PBEsol predicts that Zn<sub>2</sub>TlAgH<sub>6</sub> (P4/mmm, No. 123) (under 5 GPa) has a lattice constant a of 3.500 Å, a lattice constant c of 7.865 Å, a density of 7.742 g/cm³, a mean distance to the nearest neighbour of 1.940 Å and a mean distance from the Ag site to its 12 nearest neighbours of 2.534 Å.
In experiments on ZrN (Fm-3m), a = 4.61 Å (rock salt) and the density is 7.1 g/cm³ (listed as bulk density). LDA predicts that rock salt ZrN has a lattice constant a of 4.531 Å, a density of 7.516 g/cm³ and a mean distance to the nearest neighbour of 2.265 Å.
As measured, unstrained BaCl2 (hexagonal, P-62m) has a = 8.113, c = 4.675 Å. As measured, unstrained BaCl2 (α, monoclinic) has a density of 3.856 g/cm³ (297 K). PBEsol predicts that BaCl<sub>2</sub> (P-62m, No. 189) (uniaxially strained by -1% along [11-20]) has a lattice constant a of 7.982 Å, a lattice constant c of 4.596 Å, a density of 4.120 g/cm³, a mean distance to the nearest neighbour of 3.098 Å, a shortest distance from Ba to its first shell of neighbours of 3.002 Å and a longest distance from Ba to its first shell of neighbours of 3.337 Å.
PBE predicts that NbTaLu<sub>2</sub>O<sub>8</sub> (P2, No. 3) (uniaxially strained by -0.75% along [100]) has a lattice constant a of 5.061 Å, a lattice constant b of 5.509 Å, a lattice constant c of 5.288 Å, a density of 8.511 g/cm³, a mean distance to the nearest neighbour of 1.976 Å and a shortest distance from Lu to its first shell of neighbours of 2.259 Å.
Experimentally, unstrained LiNO3 (R-3c) has a = 4.692, c = 15.22 Å and a density of 2.38 g/cm³ (given as specific gravity). PBEsol gives LiNO3 (R-3c) (under uniaxial strain of +2.25% in the [11-20] direction) a lattice constant a of 4.694 Å, a lattice constant c of 14.84 Å, a density of 2.393 g/cm³, a mean distance to the nearest neighbour of 1.432 Å, a shortest distance from O to its first shell of neighbours of 1.261 Å and a longest distance from O to its first shell of neighbours of 1.261 Å.
PBEsol gives NiNaKF<sub>4</sub> (I4mm, No. 107) (uniaxially strained by -2% along [110]) a lattice constant a of 3.944 Å, a lattice constant c of 12.38 Å, a density of 3.395 g/cm³, a mean distance to the nearest neighbour of 2.106 Å, a shortest distance from Na to its first shell of neighbours of 2.400 Å and a longest distance from Na to its first shell of neighbours of 2.839 Å.
LDA gives CoRh (Cmmm, No. 65) a lattice constant a of 2.627 Å, a lattice constant b of 4.377 Å, a lattice constant c of 4.228 Å, a density of 11.05 g/cm³, a mean distance to the nearest neighbour of 2.489 Å and a shortest distance from Rh to another atom of 2.489 Å.
PBE predicts that In<sub>9</sub>ScLu<sub>2</sub> (P-3m1, No. 164) ((11-20) biaxial strain, ε = -1.6%) has a lattice constant a of 6.420 Å, a lattice constant c of 7.872 Å, a density of 8.315 g/cm³, a mean distance to the nearest neighbour of 3.189 Å, a shortest distance from In to its first shell of neighbours of 3.173 Å and a longest distance from In to its first shell of neighbours of 3.311 Å.
PBEsol predicts that NbTaC<sub>2</sub> (R-3m, No. 166) ((0001) biaxial strain, ε = +1.2%) has a lattice constant a of 3.181 Å, a lattice constant c of 15.28 Å, a density of 11.09 g/cm³, a mean distance to the nearest neighbour of 2.230 Å, a shortest distance from Nb to its first shell of neighbours of 2.244 Å and a longest distance from Nb to its first shell of neighbours of 2.244 Å.
Experimentally, LiBO2 (P21/c) has a = 5.853, b = 4.346 Å (monoclinic, infinite BO2 chains, single crystal, P2_1/c setting, single-crystal XRD, on the paper's own axes) and a density of 2.223 g/cm³ (298 K). PBEsol gives LiBO2 (P21/c) a lattice constant a of 5.847 Å, a lattice constant b of 4.368 Å, a lattice constant c of 6.405 Å, a density of 2.232 g/cm³, a mean distance to the nearest neighbour of 1.499 Å and a β of the conventional cell of 115.1 °.
PBE predicts that SnMn<sub>3</sub>N (R-3m, No. 166) ((0001) biaxial strain, ε = +1.6%) has a lattice constant a of 5.645 Å, a lattice constant c of 7.013 Å, a density of 7.659 g/cm³, a mean distance to the nearest neighbour of 2.169 Å, a shortest distance from N to its first shell of neighbours of 2.005 Å and a longest distance from N to its first shell of neighbours of 2.005 Å.
PBE+D3(BJ) predicts that W<sub>3</sub>NbSe<sub>5</sub>Te<sub>3</sub> (Cm, No. 8) has a lattice constant a of 26.65 Å, a lattice constant b of 3.399 Å, a lattice constant c of 5.887 Å, a density of 9.081 g/cm³, a mean distance to the nearest neighbour of 2.590 Å and a β of the conventional cell of 102.8 °.